We ran HSE on CuFeS2 [P-4m2] and found that its calculated minimum direct energy gap is 1.64 eV. Experiment gives CuFeS2 (I-42d) a smallest direct gap of 0.76 eV (film, spectroscopic ellipsometry).